Simulation summary

PBEsol gives Zr₂WTi₂C₅ (space group No. 160) (uniaxial [0001] strain of +2%) a mean atomic volume of 11.2 Å³ per atom.

PET-OMat-S (machine-learned potential) predicts that Li₂SiWO₆ (space group No. 146) has a mean atomic volume of 10.2 Å³ per atom.

PET-OMat-S (machine-learned potential) gives In2Ga2B4AsP7 (space group P1) (P1 order with 17% unlike pairs) a mean atomic volume of 17.1 Å³ per atom.

Experiment gives unstrained Sr3Ru2O7 (I4/mmm) a volume of 12.96 Å³/atom (diffraction). PBEsol gives tetragonal bilayer strontium ruthenate ((001) biaxial strain, ε = -2.4%) (remark: doubtful) a mean atomic volume of 12.6 Å³ per atom.